Simulation summary

[DFT (PBE)] thortveitite-type Y2Si2O7: cell parameter a = 6.919 Å, cell parameter along the b axis = 9.064 Å, c = 4.781 Å, density = 3.918 g/cm^3, mean nearest-neighbor separation = 1.755 Å, β (conventional cell) = 102.0 deg [experiment: a = 6.875, b = 8.97, c = 4.721 Å (powder diffraction, on the paper's own axes), density = 4.02 g/cm³ (β, theoretical (X-ray) density)]
[DFT (PBE)] LaTaO4 (Cmc2_1), (001) in-plane biaxial strain of +1.5%: cell parameter a = 4.032 Å, cell parameter along the b axis = 15.22 Å, c = 5.596 Å, density = 7.426 g/cm^3, mean nearest-neighbor separation = 2.047 Å, shortest O–neighbor distance in the first coordination shell = 1.925 Å [experiment: LaTaO4 (Cmc21): a = 3.931, b = 14.793, c = 5.618 Å (diffraction, on the paper's own axes)]